CrPtO2 [C2/m, no. 12], -1% isotropic strain within the (010) plane | GGA-PBEsol | net spin moment 0.00 μ_B/atom
Cu3Mn [Pmmm, no. 47], -1.5% isotropic strain within the (001) plane | GGA-PBEsol | net spin moment 0.00 μ_B/atom
alpha-quartz SiO2 | SevenNet-0 (machine-learned potential) | bulk modulus B 35 GPa [experiment: bulk modulus = 37 GPa (quartz, 298 K)]
ordered W0.5Mo0.5Ge0.5Si1.5 [Cm, no. 8] | optB88-vdW | volume 14.4 Å3/atom
InAlPSb [Pmm2], at 1.5 GPa | revTPSS | calculated band gap 0.00 eV
PbSi3C4 [P3m1, no. 156] | PET-OMat-S (machine-learned potential) (remark: without LO-TO splitting) | highest optical phonon frequency at Γ 879 cm-1
Mn2Au3Ni3 [P-4m2, no. 115], using the Mn2Pd3Ni3 cell parameters | GGA-PBEsol | calculated band gap 0.00 eV
CrFe4 [C2/m, no. 12], +3.6% uniaxial strain parallel to [001] | GGA-PBEsol (remark: doubtful) | volume 11.2 Å3/atom
Sn4PbS3Te2 [R3m, no. 160] | PET-OMat-S (machine-learned potential) | ΔHf -0.38 eV atom⁻¹
Hf4ZrC5 [R-3m], -1.5% biaxial strain in the (0001) plane | PET-OMAD-S (machine-learned potential) | E(ε) − E(0) 7.732 meV/atom | avg. in-plane stress (+ = tension) -6.965 GPa
RuNbN2 [R-3m] | MACE-MPA-0 (machine-learned potential) | bulk modulus B 274 GPa
MoTe2, two-dimensional crystal, isotropic in-plane strain of +0.8% | GGA-PBE | work function 4.48 eV
WPI, two-dimensional crystal | r²SCAN (remark: doubtful) | density of states N(E) averaged over approximately EF ± 0.2 eV 0.478 states/eV per atom
NbTiN2 [R3m] | GGA-PBEsol | density ρ 5.633 g/cm^3 | mean NN distance 1.985 Å | lattice constant a 3.254 Å | unit-cell parameter c 16.27 Å | mean distance d_avg of the 4 nearest atoms from the Nb site 2.047 Å
In6PAs2Sb3 [Cm, no. 8] | r²SCAN | ΔHf -0.06 eV atom⁻¹
CdSn5O6 [P4mm, no. 99] | r2SCAN+D3(BJ) | density ρ 6.484 g/cm^3 | mean NN distance 2.203 Å | lattice constant a 3.820 Å | unit-cell parameter c 14.07 Å | mean distance d_avg of the 4 nearest atoms from the Cd site 2.202 Å
SiC [P-3m1, no. 164] | GGA-PBE | density ρ 3.047 g/cm^3 | mean NN distance 1.770 Å | lattice constant a 2.786 Å | unit-cell parameter c 19.50 Å | mean distance d_avg of the 4 nearest atoms from the C site 1.735 Å [experiment: SiC (α (6H), P63mc): density = 3.2 g/cm³]
BaMnSbBi [I4/mmm] | GGA-PBE | lattice constant a 4.575 Å | unit-cell parameter c 24.22 Å | density ρ 6.853 g/cm^3 | mean NN distance 3.093 Å
GaCdInO4 [R3m, no. 160], at 7.5 GPa | GGA-PBEsol | effective mass of electrons 0.17 m₀
SbBP2 [P-4m2] | GGA-PBE | ΔHf 0.15 eV atom⁻¹
CaF2 [P42/mnm, no. 136], at 2.5 GPa | GGA-PBEsol | lattice constant a 5.082 Å | unit-cell parameter c 3.521 Å | density ρ 2.852 g/cm^3 | mean NN distance 2.210 Å [experiment: CaF2 (fluorite, Fm-3m) at ambient pressure: density = 3.2 g/cm³]
ordered InTe0.5Se0.5 [Cm, no. 8], uniaxially strained by -2.4% along [100], zero transverse strain | PBE+D4 | calculated lowest direct band-gap energy E_dir 0.339 eV
Pb3Sn2S2Se3 [R-3m, no. 166], +2% isotropic strain within the (10-10) plane | GGA-PBE | E(ε) − E(0) 5.528 meV/atom | avg. in-plane stress (+ = tension) 1.580 GPa
YAlO3 [R-3c, no. 167] | GGA-PBE | ⟨ε∞⟩ 4.232 [experiment: YAlO3 (orthorhombic distorted perovskite (Pbnm), Pnma): electronic permittivity = 3.677 (single crystal, along a, 300 K, spectroscopic ellipsometry)]